First-principles data

Task: estimate the r2SCAN result for Sc3ZrIr3 (R-3) (no spin).
Answer: crystal density 10.91 g/cm³, cohesive energy 6.49 eV/atom and DOS at the Fermi level 0.761 per eV per atom

Task: estimate the r2SCAN result for the (100) surface of CuV4O11 (Cm) (remark: may be polar).
Answer: surface energy σ 0.61 J/m2

Q: What does r2SCAN give for the (210) surface of Au2ZrAl (Pmmn)?
A: The workfunction is 4.47 eV.

Q: What does r2SCAN give for a (010)-oriented surface of CsLuCdTe3 (Cmcm, #63)?
A: The ionization potential is 2.73 eV.

Task: estimate the r2SCAN+U+rVV10 result for Mn3(SeO3)4 (P2_1/c, #14).
Answer: crystal density 4.42 g/cm³ and energy above the convex hull of competing phases 68 meV atom⁻¹

Q: What does DD-r2SCANH with spin-orbit coupling give for CuZn2GaTe4 (I-4, #82)?
A: The difference between the lowest direct and fundamental band gaps (E_dir − Eg) in DD-r2SCANH is 0.00 eV.

Q: What does r2SCAN give for La3Mg4Sn4 (Immm, #71) (spin polarization neglected)?
A: The incompressibility is 51 GPa.

Q: What does r2SCAN give for Ra8Bi4O17 (Cm)?
A: The magnetic moment is 0.00 μ_B/atom.

Task: estimate the r2SCAN+U result for Cu2OF2 (Fddd).
Answer: shear modulus G 15 GPa and Young modulus 40 GPa

Q: What does r2SCAN give for KCu4S3 (P4/mmm, #123)?
A: The E_form is -0.52 eV/atom.

Q: What does r2SCAN give for Ca2RhCu3 (Cm, #8)?
A: The crystal density is 5.69 g/cm³, the energy above the convex hull of competing phases is 106 meV atom⁻¹, the cohesive energy is 3.70 eV/atom and the DOS at the Fermi level is 0.45 per eV per atom.

Q: What does the RPA on the volume (on r2SCAN's orbitals) give for γ-C2S?
A: The RPA equilibrium volume is 13.76 Å^3/atom.
Measurements on Ca2SiO4 (Pnma) find a volume of 14.02 Å³/atom (diffraction).

Task: estimate the r2SCAN result for HfAu4 (I4/m, #87).
Answer: E_form -0.42 eV/atom

Task: estimate the r2SCAN result for Ni2SnSi (Pbcm).
Answer: theoretical energy band gap 0.00 eV

Task: estimate the r2SCAN+U+rVV10 result for a (0001)-oriented surface of ilmenite-type zinc metatitanate (R-3, #148).
Answer: ionization potential 6.60 eV

Task: estimate the r2SCAN+rVV10 result for Mg2GaPN4 (Pmn2_1, #31).
Answer: shear modulus G 89 GPa and Young modulus 229 GPa